PET-MAD-S 1.6+D3(BJ) (machine-learned potential) run on GeSSe [P3m1] finished: C44 = 8.40 GPa
SevenNet-l3i5 (machine-learned potential) run on Lu2ScAlO6 [R-3] finished: formation energy from the elements = -3.39 eV atom⁻¹
r2SCAN run on NiSi [Pmmn], -1.2% uniaxial strain along [010] finished: min. optical phonon freq. at Γ (imag. as negative) = 185.7 cm^-1
PBE run on ordered In0.5Ga0.5P [P-4m2], on the lattice of InGaAs2 (remark: doubtful: the gap is so narrow that the bands may be crossed or inverted) finished: calculated smallest valence-to-conduction band gap at the same k-point = 0.029 eV [observed: unstrained In0.5Ga0.5P (alloy, F-43m): band gap 1.9 eV (295 K)]
PET-OMAD-S (machine-learned potential) run on Ge3C [P3m1] finished: formation energy from the elements = 0.50 eV atom⁻¹
SevenNet-l3i5 (machine-learned potential) run on ScHf3Al12 [P4mm], -3% uniaxial strain along [001], other dimensions held finished: strain energy Es = 7.141 meV per atom, axial stress under uniaxial loading (tensile positive) = -4.491 GPa
r2SCAN run on TiNbSiGe [Pmm2], +2% biaxial strain in the (001) plane finished: mean density of states in a window of roughly ±0.2 eV centred on EF = 0.511 states/eV per atom, strain energy Es = 12.28 meV per atom, average of the two in-plane principal stresses (tension taken as positive) = 5.978 GPa
LDA run on thortveitite-type In2Si2O7 finished: calculated electronic band gap = 2.90 eV
revPBE run on ZrNCl, freestanding sheet, -2.4% biaxial strain in its plane finished: electron affinity χ = 4.13 eV
PBEsol run on half-Heusler YNiBi [F-43m], +1.5% biaxial strain in the (001) plane finished: min. optical phonon freq. at Γ (imag. as negative) = 142.2 cm^-1
PBEsol run on Pb2HfTiO6 [P4/mmm], at 15 GPa finished: a-axis lattice constant = 3.945 Å, c = 7.810 Å, mass density = 10.06 g cm⁻³, mean NN distance = 2.090 Å, smallest first-neighbour distance of lead = 2.716 Å, distance from lead to the furthest atom in its first coordination sphere = 2.836 Å
PBE+D3(BJ) run on ZrSe2 [Fm-3m] (remark: doubtful) finished: mean density of states in a window of roughly ±0.2 eV centred on EF = 0.493 states/eV per atom
PBE+D3(BJ) run on B4N3As [Pmm2], +1% biaxial strain in the (100) plane finished: mean density of states in a window of roughly ±0.2 eV centred on EF = 0.058 states/eV per atom
TPSS run on rhabdophane-type YPO4 finished: electron effective mass m* = 0.64 mₑ
r2SCAN run on WS2, sheet, on the lattice of WSe2 (remark: without LO-TO splitting) finished: top zone-centre optical mode = 413 cm^-1
PBE+D3(BJ) run on CuC2N2S2 [P-1], +2% biaxial strain in the (010) plane finished: distance from carbon to the furthest atom in its first coordination sphere = 1.182 Å, (010) out-of-plane strain = -0.734 %